Ba2HgB2O6 (space group R-3m) | PBE | calculated minimum direct band gap 1.400 eV
Zn2SSe (space group #156) | PBEsol | V/N 20.8 Å3/atom
PtNi3GeSi3 (space group #6) | MACE-MPA-0 (machine-learned potential) | min. optical phonon freq. at Γ (imag. as negative) 98.01 cm-1
matlockite-type SrFCl | r2SCAN+D3(BJ) | calculated minimum direct band gap 6.490 eV
Sc5AlN6 (space group #12), +2.25% uniaxial strain along [100] | PET-OMAD-S+D3(BJ) (machine-learned potential) | strain-induced change in total energy 6.496 meV/atom | uniaxial stress (tension positive) 8.865 GPa
cubic mercury(II) telluride (space group #216) | MACE-MPA-0 (machine-learned potential) | Debye temperature (elastic) 140.8 K [measured: Debye temperature = 147.5 K]
NiAs-type palladium monoantimonide, +4.5% biaxial strain in the (10-10) plane, other dimensions held | revTPSS | DOS within ~0.2 eV of EF 0.480 states/eV per atom | strain-induced change in total energy 57.54 meV/atom | half-trace of the in-plane stress tensor (compression negative) 9.170 GPa
CsSrBr3 (cesium strontium bromide) (space group #8), on the lattice of CsSrI3 | PBEsol (remark: doubtful: the cells may differ in a second way, such as a distortion that only some of them made, so their differences needn't come from the stated change) | calculated bandgap 3.80 eV
Ta2H (tantalum hemihydride) (space group #12) | PBE | V/N 12.9 Å3/atom
rutile-type tungsten(IV) oxide | PBE | V/N 11.3 Å3/atom [measured: WO2 (P21/c): volume = 11.09 Å³/atom (diffraction)]
MgInAlO4 (space group #160), at 1.5 GPa | PBE | V/N 11.4 Å3/atom
YReOs2Si2 (space group #65), at 1.5 GPa | PBE | V/N 16.4 Å3/atom
rock-salt calcium monoselenide, +3.38% shear strain between [001] and [110] | B3PW91 | calculated minimum direct band gap 4.366 eV [measured: unstrained CaSe (Fm-3m): smallest direct gap = 4.9 eV]
NbHf3O8 (space group #21) | PBEsol | ρ 7.717 g/cc | avg. NN distance rNN 2.037 Å | cell length a 5.627 Å | cell length b 10.29 Å | c 5.624 Å | mean distance d_avg of the 6 nearest atoms from the Hf site 2.071 Å
trigonal Se (space group P3121), +2% biaxial strain in the (0001) plane | LAK | conduction-band effective mass 0.29 m0
PtS2 (platinum disulphide) (space group #164), -1% biaxial strain in the (0001) plane | PBE+D3(BJ) | cell length a 3.543 Å | c 4.751 Å | ρ 8.333 g/cc | avg. NN distance rNN 2.385 Å | distance from platinum to the closest atom in its first coordination shell 2.385 Å | longest Pt–neighbour distance in the first coordination sphere 2.385 Å [measured: unstrained PtS2 (CdI2 type, P-3m1): a = 3.542, c = 5.043 Å (single crystal); unstrained PtS2 (P-3m1): density = 7.85 g/cm³ (300 K)]
Ca3Ag2 (space group #127) | SevenNet-l3i5 (machine-learned potential) | G_VRH 12.36 GPa | Young's modulus (Voigt–Reuss–Hill average) 32.93 GPa | C11 47.74 GPa | C12 25.15 GPa | C13 28.28 GPa | C33 37.37 GPa
Ni5Ge3 (space group #15), at 15 GPa | PBEsol | cell length a 10.44 Å | cell length b 6.513 Å | c 6.123 Å | ρ 9.488 g/cc | avg. NN distance rNN 2.317 Å | distance from germanium to the closest atom in its first coordination shell 2.291 Å
VW (space group #65) | PBE | cell length a 3.098 Å | cell length b 4.451 Å | c 4.292 Å | ρ 13.18 g/cc | avg. NN distance rNN 2.647 Å | distance from tungsten to the closest atom in its first coordination shell 2.647 Å
WTi3Si2Ge2 (space group #6), -2.4% biaxial strain in the (001) plane | r2SCAN | V/N 14.9 Å3/atom
CdZnSe2 (space group P-4m2) | MACE-MPA-0 (machine-learned potential) | bulk modulus B 47 GPa
InAl2N3 (space group #156), -4.5% biaxial strain in the (0001) plane | WC | calculated bandgap 0.82 eV
rock-salt LiBr (space group Fm-3m) | PBEsol | static εr 12.6 [measured: static permittivity = 13.23 (290 K)]
ZnSnP2 (zinc tin diphosphide) (space group #115) | PBE | min. optical phonon freq. at Γ (imag. as negative) 79.84 cm-1